## TiS2 (P-3m1), -2.4% biaxial strain in the (0001) plane
DFT (LDA) results
volume: 16.6 Å3/atom
experimental value: unstrained TiS2 (P-3m1): volume = 18.96 Å³/atom (diffraction)

## RuNiCoAl2 (I4mm)
MACE-MPA-0 (machine-learned potential) results
lowest zone-center optical phonon frequency (negative if imaginary): 140.9 cm⁻¹

## InYGeSiO₇ (P1), biaxial ε∥ = +1%, (001) plane
PET-OMat-S+D3(BJ) (machine-learned potential) results
volume: 13.3 Å3/atom

## Sc3AlN4 (Pm), -2% biaxial strain in the (010) plane
hybrid DFT (HSE06) results
calculated bandgap: 2.02 eV

## SnGe (I4̄m2), uniaxial strain ∥ [110]: +2.4%
GFN1-xTB (tight binding) results
strain energy Es: 3.673 meV/atom
stress along the uniaxial loading direction (positive for tension): 2.354 GPa

## Ga₃P₂As (P4̄m2), uniaxial strain ∥ [100]: +1.5%
PBE0@PBE results
calculated bandgap: 2.57 eV

## titanium orthosilicate (P321)
revTPSS results
remark: doubtful
mh* (harmonic average over directions): 2.247 m_0

## zinc-blende gallium bismide, P = 2 GPa
DFT (LDA) results
remark: without LO-TO splitting
maximum zone-center phonon frequency (no LO-TO splitting): 201 cm⁻¹

## Mg₂Br₃Cl, two-dimensional crystal
rev-vdW-DF2 results
calculated smallest valence-to-conduction band gap at the same k-point: 3.468 eV

## PtIrCoRuSi₈ (Pmm2), biaxial ε∥ = +2.4%, (001) plane
PET-OMat-S (machine-learned potential) results
volume: 15.2 Å3/atom

## Ta₂CN (Cm)
MACE-MPA-0 (machine-learned potential) results
volume: 11.3 Å3/atom

## ScInGa2O6 (R3), -1.2% uniaxial strain along [1-100]
MACE-MPA-0 (machine-learned potential) results
volume: 11.2 Å3/atom

## Na2LiTe3 (Cmcm)
DFT-PBEsol results
volume: 29.2 Å3/atom

## CV₂ (P3̄m1)
DFT (r2SCAN) results
volume: 10.8 Å3/atom
experimental value: CV2 (Pbcn): volume = 10.99 Å³/atom (diffraction)

## CuPt-ordered Ga₂AsSb (R3m)
DFT-PBE results
calculated bandgap: 0.00 eV
experimental value: GaAs0.5Sb0.5 (alloy, F-43m): band gap = 0.81 eV

## NaSbO2 (P4mm), -2% biaxial strain in the (110) plane
DFT-PBEsol results
remark: doubtful
lattice parameter a: 3.873 Å
c: 3.835 Å
volumetric mass density: 5.105 g cm⁻³
strain perpendicular to the (110) plane: 0.507 %

## GeSi₂N₄ (Cc), uniaxial strain ∥ [010]: -0.5%
SevenNet-0+D3(BJ) (machine-learned potential) results
volume: 10.1 Å3/atom

## SrSnO3 (Imma)
DFT-PBEsol results
energy difference ΔE with respect to the Pm3̄m phase: -45.32 meV/atom

## cadmium(II) telluride, biaxial ε∥ = +1.5%, (001) plane
DFT-PBEsol results
remark: doubtful: the run may have ended in a false, metastable or unconverged electronic or spin state
strain energy Es: 3.292 meV/atom

## Li₂NaRbCl₆ (Pmm2), P = 4.5 GPa
PBE+D3 results
volume: 20.3 Å3/atom

## Ge2ZrHfO6 (Pmm2)
DFT-PBEsol results
volume: 13.6 Å3/atom

## lithium zinc antimonide (P6₃mc), uniaxial strain ∥ [010]: +2.4%
DFT (LDA) results
average transverse strain: -0.641 %

## AlInO₃ (R32)
PBE+D3(BJ) results
remark: doubtful
mh* (harmonic average over directions): 1.725 m_0

## MoZr₂HfN₄ (Pmm2)
DFT-PBEsol results
average DOS within approximately ±0.2 eV of the Fermi level: 0.382 states/eV per atom